Compound, Symmetry, expt., Theory, Remark, Result
Co₂FeB₃, Cmcm, -, r²SCAN, the magnetic order is undecided, largest local moment 1.18 μ_B; magnetisation μ0M 0.00 T; absolute DOS spin polarization at EF 0.00 %; ferromagnetic stabilization energy relative to the lowest competing magnetic order -2 meV per magnetic atom
orthorhombic MnLaO₃, -, "ordered moment 3.7 μB (orthorhombic, for Mn, 4.2 K)", HSE06, -, largest local moment 3.29 μ_B; magnetisation μ0M 0.00 T; ferromagnetic stabilization energy relative to the lowest competing magnetic order -6 meV per magnetic atom
Na₄CaFe₃P₄O₁₆, P2/m, -, r2SCAN+U, the magnetic order is undecided, largest local moment 3.47 μ_B; magnetisation μ0M 0.15 T; ferromagnetic stabilization energy relative to the lowest competing magnetic order -2 meV per magnetic atom
Zr2TiS3Cl3, P2/c, -, r2SCAN+rVV10, -, largest local moment 0.88 μ_B; magnetisation μ0M 0.00 T; ferromagnetic stabilization energy relative to the lowest competing magnetic order -80 meV per magnetic atom
Co₂C, Pnnm, -, r²SCAN, -, largest local moment 0.69 μ_B; magnetisation μ0M 0.00 T; absolute DOS spin polarization at EF 0.00 %; ferromagnetic stabilization energy relative to the lowest competing magnetic order -19 meV per magnetic atom
BaCoO2, P3121, -, r2SCAN+U, -, largest local moment 2.38 μ_B; magnetisation μ0M 0.00 T; ferromagnetic stabilization energy relative to the lowest competing magnetic order -73.7 meV per magnetic atom
FePd, P4/mmm, "FePd (L1_0, P4/mmm): saturation magnetisation 1.382 T (298 K); FePd (alloy, Fm-3m): ordered moment 2.95 μB (for Fe, neutron diffuse scattering)", r²SCAN, -, largest local moment 3.42 μ_B; magnetisation μ0M 1.42 T; absolute DOS spin polarization at EF 63 %; ferromagnetic stabilization energy relative to the lowest competing magnetic order 6 meV per magnetic atom
Ni₂VNb₃, Fmm2, -, r²SCAN, -, largest local moment 1.23 μ_B; magnetisation μ0M 0.12 T; absolute DOS spin polarization at EF 3 %; ferromagnetic stabilization energy relative to the lowest competing magnetic order 13 meV per magnetic atom
WVO₄, I4₁md, -, r2SCAN+U, -, largest local moment 1.56 μ_B; magnetisation μ0M 0.53 T; ferromagnetic stabilization energy relative to the lowest competing magnetic order 4 meV per magnetic atom
NiMg₇O₈, P4/mmm, -, r2SCAN+U, -, largest local moment 1.66 μ_B; magnetisation μ0M 0.00 T; ferromagnetic stabilization energy relative to the lowest competing magnetic order -84 meV per magnetic atom
WO₂F, C2/c, -, r2SCAN+U, -, largest local moment 0.45 μ_B; magnetisation μ0M 0.00 T; ferromagnetic stabilization energy relative to the lowest competing magnetic order -17 meV per magnetic atom
Ni9O14, P-1, -, r2SCAN+U, -, largest local moment 1.67 μ_B; magnetisation μ0M 0.00 T; ferromagnetic stabilization energy relative to the lowest competing magnetic order -86 meV per magnetic atom
MoCsBr₄, R3m, -, r²SCAN, -, largest local moment 2.07 μ_B; magnetisation μ0M 0.00 T
AuCo₃Fe₈, P4/mmm, -, r²SCAN, -, largest local moment 3.04 μ_B; magnetisation μ0M 2.25 T; absolute DOS spin polarization at EF 41 %; ferromagnetic stabilization energy relative to the lowest competing magnetic order 57 meV per magnetic atom
SnCu₃O₄, C2/m, -, r2SCAN+U, -, largest local moment 0.68 μ_B; magnetisation μ0M 0.00 T; ferromagnetic stabilization energy relative to the lowest competing magnetic order -5 meV per magnetic atom
Mn6TeO12, R-3, -, HSE06, -, largest local moment 3.29 μ_B; magnetisation μ0M 0.00 T; ferromagnetic stabilization energy relative to the lowest competing magnetic order -24 meV per magnetic atom
Ti2VTc, Fm-3m, -, r²SCAN, -, largest local moment 2.06 μ_B; magnetisation μ0M 0.00 T; absolute DOS spin polarization at EF 0.00 %; ferromagnetic stabilization energy relative to the lowest competing magnetic order -41 meV per magnetic atom
Ti₂MnNi₅O₁₂, P1, -, r2SCANh, the magnetic order is undecided, largest local moment 2.52 μ_B; magnetisation μ0M 0.00 T; ferromagnetic stabilization energy relative to the lowest competing magnetic order -30 meV per magnetic atom
VCa₂O₄, P2₁/c, -, r2SCAN+U, the magnetic order is undecided, largest local moment 0.69 μ_B; magnetisation μ0M 0.13 T; ferromagnetic stabilization energy relative to the lowest competing magnetic order 0.0 meV per magnetic atom
Co₂MgO₄, P4₁22, -, r²SCAN, -, largest local moment 2.70 μ_B; magnetisation μ0M 0.00 T; ferromagnetic stabilization energy relative to the lowest competing magnetic order -20 meV per magnetic atom
NiV2O6, C2/c, -, r2SCAN+U, the magnetic order is undecided, largest local moment 1.70 μ_B; magnetisation μ0M 0.20 T; ferromagnetic stabilization energy relative to the lowest competing magnetic order 0.0 meV per magnetic atom
TaVO4, Cmmm, -, r2SCANh, -, largest local moment 1.54 μ_B; magnetisation μ0M 0.00 T; ferromagnetic stabilization energy relative to the lowest competing magnetic order -5 meV per magnetic atom
CoMn₃Hf₂, P4₃32, -, r²SCAN, -, largest local moment 3.11 μ_B; magnetisation μ0M 1.03 T; absolute DOS spin polarization at EF 20 %; ferromagnetic stabilization energy relative to the lowest competing magnetic order 10 meV per magnetic atom
Mn3Fe4Co8Zn, Pm-3m, -, r²SCAN, -, largest local moment 3.20 μ_B; magnetisation μ0M 2.11 T; absolute DOS spin polarization at EF 53 %; ferromagnetic stabilization energy relative to the lowest competing magnetic order 243 meV per magnetic atom
Mo2O5, Cmm2, -, r2SCAN+U, -, largest local moment 0.40 μ_B; magnetisation μ0M 0.00 T; ferromagnetic stabilization energy relative to the lowest competing magnetic order -125 meV per magnetic atom
CoNaO₂, Pna2₁, -, r2SCAN+U, -, largest local moment 2.74 μ_B; magnetisation μ0M 0.00 T; ferromagnetic stabilization energy relative to the lowest competing magnetic order -180 meV per magnetic atom
NiRb₅O₄, Pbca, -, r2SCAN+U, the magnetic order is undecided, largest local moment 1.86 μ_B; magnetisation μ0M 0.00 T; ferromagnetic stabilization energy relative to the lowest competing magnetic order -2 meV per magnetic atom
BaCa2, P-3m1, -, r²SCAN, -, largest local moment 0.12 μ_B; magnetisation μ0M 0.00 T; absolute DOS spin polarization at EF 23 %; ferromagnetic stabilization energy relative to the lowest competing magnetic order 5 meV per magnetic atom
CrAgS₂, R3m, "ordered moment 2.66 μB (for Cr, 1.5 K, neutron powder diffraction)", r²SCAN, -, largest local moment 2.76 μ_B; magnetisation μ0M 0.00 T; ferromagnetic stabilization energy relative to the lowest competing magnetic order -3 meV per magnetic atom
CsNiO2, Cmce, -, r2SCAN+U, -, largest local moment 1.79 μ_B; magnetisation μ0M 0.00 T; ferromagnetic stabilization energy relative to the lowest competing magnetic order -53.3 meV per magnetic atom
Mo₂CaO₄, Fd3̄m, -, r2SCAN+U, -, largest local moment 1.77 μ_B; magnetisation μ0M 0.00 T; ferromagnetic stabilization energy relative to the lowest competing magnetic order -81 meV per magnetic atom
Nb₁₂HfO₂₉, I4̄m2, -, r²SCAN, the magnetic order is undecided, largest local moment 0.09 μ_B; magnetisation μ0M 0.02 T; absolute DOS spin polarization at EF 20 %; ferromagnetic stabilization energy relative to the lowest competing magnetic order 1 meV per magnetic atom